Simulation summary

CaWO4 (space group I41/a) was studied in r2SCAN, where its bulk modulus B equals 85 GPa. In the lab, it shows a bulk modulus of 74 GPa (scheelite, powder, ADXRD in diamond-anvil cell). Within PBE, GaPd₂Mg (space group #225) is found to have a bulk modulus B of 120 GPa.